Calculations on Mg6CdAl (space group P4/mmm) with PBEsol+D3(BJ) yield a density of states within about 0.2 eV of the Fermi energy of 0.391 states/eV per atom.

With hybrid DFT (HSE06), we obtain for Zn3ScInSe6 (space group R3) a calculated lowest direct bandgap of 2.412 eV and a hole eff. mass (directional harmonic avg.) of 0.675 m_e.

Calculations on alpha-Li3N ((0001) biaxial strain, ε = -1.2%) with PET-OMat-S (machine-learned potential) yield a mean atomic volume of 10.8 Å3/atom. In the lab, unstrained Li3N (P6/mmm) shows a volume of 11.36 Å³/atom (diffraction).

With vdW-DF-C09, we obtain for murdochite-type Mg6MnO8 (+1% [001] uniaxial strain, lateral dimensions fixed) a net spin moment of 0.20 μB/atom.

With PBEsol+DMFT, we obtain for RbCrTe2O8 (space group P-3) a highest long-lived on-site d-electron moment in the paramagnetic (PM) phase of 2.905 μB and a maximum short-time (τ = 0) d-shell moment of 3.052 μB.

Calculations on C3H5AuClN (space group P21/m) with rVV10 yield a bulk modulus K of 13 GPa.

Calculations on MgCd2ZnTe4 (space group R3m) (R3m order with 30% unlike pairs) with DFT (r2SCAN) yield an effective mass of electrons of 0.12 m_e.

Calculations on V5CuCo4 (space group P4/mmm) with vdW-DF yield a density of states within about 0.2 eV of the Fermi energy of 1.143 states/eV per atom.